Computed values

Measurements on unstrained TiPbO3 (P4mm) find a volume of 12.68 Å³/atom (298 K, diffraction). When tetragonal TiPbO3 (P4mm) (biaxial ε∥ = +2%, (001) plane) is calculated with PBEsol, the V/N is 12.6 Å³/atom.
We ran PET-MAD-S 1.6 (machine-learned potential) on Si2CGe (Pmn21) (-0.75% biaxial strain in the (001) plane) and found that its V/N is 14.7 Å³/atom.
When CoPtOSe (R3m) (uniaxial strain ε = +1.5% along [11-20]) is calculated with PBE, the V/N is 14.3 Å³/atom.
We ran PET-OMat-S (machine-learned potential) on MoNbN2 (P-6) (uniaxial strain ε = -1.5% along [11-20]) and found that its V/N is 11.2 Å³/atom.
When unstrained Si (Fd-3m) is measured, the volume is 20.02 Å³/atom (diffraction). We ran PBE on R8 Si (R-3) (uniaxial strain ε = -1% along [0001]) and found that its V/N is 18.2 Å³/atom.
We ran PBE+D3(BJ) on WMoS2Se2 (Cm) (-0.8% uniaxial strain along [010]) and found that its V/N is 18.5 Å³/atom.
When Mn3RhN (Pm-3m) is calculated with PBEsol (remark: doubtful), the V/N is 10.2 Å³/atom.
We ran PET-MAD-S 1.6 (machine-learned potential) on Al2CuRh (P4mm) (biaxial ε∥ = -1%, (001) plane) and found that its V/N is 13.4 Å³/atom.